| Compound | Space group | System | Functional | Remark | Result | experiment |
|---|---|---|---|---|---|---|
| D03 triiron aluminide | - | biaxial ε∥ = +2.4%, (111) plane | r2SCAN+SOC | - | net magnetization 1.90 μ_B/atom | unstrained Fe3Al (Fm-3m): saturation moment per atom = 1.3 μB |
| orthorhombic V6Mo3W | Amm2, orthorhombic | - | r2SCAN | - | mean nearest-neighbour (NN) distance of molybdenum for a coordination number of 8 2.637 Å | - |
| BaIn2 | Imma | -1.5% biaxial strain in the (001) plane | HSE06 | - | lowest zone-center optical phonon frequency (negative if imaginary) 61.84 cm⁻¹ | - |
| monoclinic Ga4TeSe3 | Pm, monoclinic | - | evGW0@r2SCAN | - | calculated electronic band gap 1.42 eV | - |
| NiHf | P21/m | - | PBEsol | - | V/N 15.7 Å³ per atom | - |
| tetragonal LiFeBr4 | I-4, tetragonal | - | r2SCAN0 | - | V/N 31.9 Å³ per atom | - |
| rhombohedral SrAg2Zn | R3m, rhombohedral | - | PBEsol | - | bulk elastic modulus 46 GPa | - |
| rhombohedral Ga5PAsSb3 | R3m, rhombohedral | uniaxially strained by +1.5% along [11-20] | PET-OMat-S (machine-learned potential) | - | strain energy Es 1.398 meV per atom; applied uniaxial stress (σ > 0 for tension) 1.122 GPa | - |
| α-Sn | Fd-3m | -1% biaxial strain in the (110) plane | PBEsol | - | V/N 34.6 Å³ per atom | unstrained Sn (Fd-3m): volume = 34.19 Å³/atom (diffraction) |
| tetragonal Co2WSi3 | P-4m2, tetragonal | - | PBEsol | - | lowest zone-center optical phonon frequency (negative if imaginary) 193.6 cm⁻¹ | - |
| CsHO | Cmc21 | +3% biaxial strain in the (001) plane | PBEsol | without LO-TO splitting | ω_max(Γ) 3344 cm⁻¹ | - |
| tetragonal Mg2SnSe4 | I-42m, tetragonal | lattice fixed to that of Mg2GeSe4 | r2SCAN | without LO-TO splitting | ω_max(Γ) 293 cm⁻¹ | - |